DFT results

revPBE+D3(BJ) predicts that magnesium germanium nitride [No. 160] has an E_form of -0.53 eV atom⁻¹.
PBE+D3(BJ) predicts that indium monosulfide [No. 160] (lattice parameters set to InSe values) has a min. optical phonon freq. at Γ (imag. as negative) of 43.60 cm⁻¹.
rSCAN predicts that Co3NiSi8 [Cmmm] has a DOS near EF (about ±0.4 eV) of 0.263 states/eV per atom.
DFT (PBEsol) gives ordered Zr0.5Ti0.5TaSi2 [No. 47] (pressurized to 1.5 GPa) a maximum distance from Ta to its first-shell neighbors of 3.013 Å and a ΔV/V of -0.944 %.
DFT (PBE) predicts that HfZr4S10 [R-3m] has a DOS near EF (about ±0.4 eV) of 0.227 states/eV per atom.
DFT (PBE) predicts that gold [No. 225] has an atomic volume of 17.9 A^3/atom. Experimentally, it has a volume of 16.96 Å³/atom (diffraction).
DFT (PBEsol) predicts that L12 PdCo3 has a computed bandgap of 0.00 eV.
DFT (r2SCAN) gives VSe2O6 [No. 14] a largest local magnetic moment (spin contribution) of 1.000 μB.
r2SCAN+rVV10 predicts that trigonal selenium [No. 154] ((11-20) biaxial strain, ε = +3.6%) has a computed smallest valence-to-conduction band gap at the same k-point of 0.765 eV. Experiment gives unstrained Se (P3221) a smallest direct gap of 1.95 eV (at an unstated temperature).
MACE-MPA-0 (machine-learned potential) predicts that Mo2Ti3N5 (molybdenum titanium nitride) [No. 139] has a Voigt–Reuss–Hill shear modulus of 96.40 GPa, a Hill-averaged Young's modulus of 260.8 GPa, an elastic constant C11 of 471.8 GPa, an elastic constant C12 of 321.5 GPa, an elastic constant C13 of 170.4 GPa and an elastic constant C33 of 424.5 GPa.
DFT (LDA) gives ordered Cd0.375Zn0.625O [No. 38] a density ρ of 6.412 g/cm3, a ⟨dNN⟩ of 1.999 Å, a lattice constant a of 3.289 Å, a b-axis lattice constant of 13.27 Å, a lattice constant c of 9.397 Å and an average distance from the Cd site to its 4 nearest neighbors of 2.160 Å.
RPBE predicts that intermetallic Pd2CoNi [No. 225] (pressurized to 6 GPa) has a total magnetic moment per atom of 0.84 Bohr magnetons per atom.
GW (G0W0@PBE) predicts that cooperite (platinum monosulfide) (+1.5% biaxial (001) strain at constant perpendicular cell length) has a computed bandgap of 1.26 eV. In the lab, PtS (tetragonal, B17, P42/mmc) shows a band gap of 0.64 eV (polycrystal, thermal gap, p-type).
DFT (PBEsol) gives intermetallic Ni2AgSn [No. 225] (-1.5% uniaxial strain parallel to [111]) an atomic volume of 14.0 A^3/atom.
DFT (PBEsol) gives KLaHf2O6 (potassium lanthanum hafnium oxide) [No. 123] (pressurized to 1.5 GPa) a lattice constant a of 4.052 Å, a lattice constant c of 8.202 Å, a density ρ of 7.781 g/cm3, a ⟨dNN⟩ of 2.191 Å, a min. Hf–1NN distance of 2.030 Å and a maximum distance from Hf to its first-shell neighbors of 2.071 Å.
hybrid DFT (HSE06) predicts that lonsdaleite (carbon) [No. 194] has a computed bandgap of 4.43 eV. In experiments on C (diamond, Fd-3m), the band gap is 5.45 eV (298 K).
DFT (r2SCAN) gives HgP4 [P21/c] a polycrystalline transverse sound velocity of 2.103 km s⁻¹ and a Debye temperature from elastic constants of 250.2 K.
DFT (PBE) gives intermetallic SnPb3 [No. 156] (remark: doubtful) a Fermi-level density of states of 0.224 states/eV per atom.
MACE-MPA-0 (machine-learned potential) predicts that cubic LAO [No. 221] (-1.5% uniaxial strain parallel to [110]) has an atomic volume of 11.0 A^3/atom. In the lab, unstrained LaAlO3 (Pm-3m) shows a volume of 11.11 Å³/atom (diffraction).
PBE+U gives CsK2CrO3 (cesium potassium chromium oxide) [No. 63] a total magnetic moment per atom of 0.00 Bohr magnetons per atom.
PBE+D3(BJ) predicts that CdZn5S6 [P3m1] (at 1 GPa) has an electron band mass of 0.19 m0.
rev-vdW-DF2 predicts that InGa2P3 (indium gallium phosphide) [No. 119] (-2.4% uniaxial strain parallel to [100]) has a hole effective mass mh* harmonically averaged over directions of 0.154 m0, an energy relative to the unstrained structure of 4.415 meV/atom and a longitudinal stress in uniaxial tension (+) or compression (−) of -2.792 GPa.
DFT (PBEsol) predicts that an atomically thin sheet of ordered W0.5Mo0.5S2 (+4% in-plane biaxial strain) (remark: without LO-TO splitting) has an ω_max(Γ) of 439 cm⁻¹.
GFN1-xTB (tight binding) predicts that wurtzite Si0.5Ge0.5 ((0001) biaxial strain, ε = -2.4%) has an energy relative to the unstrained structure of 14.59 meV/atom and an avg. in-plane stress (+ = tension) of -4.369 GPa.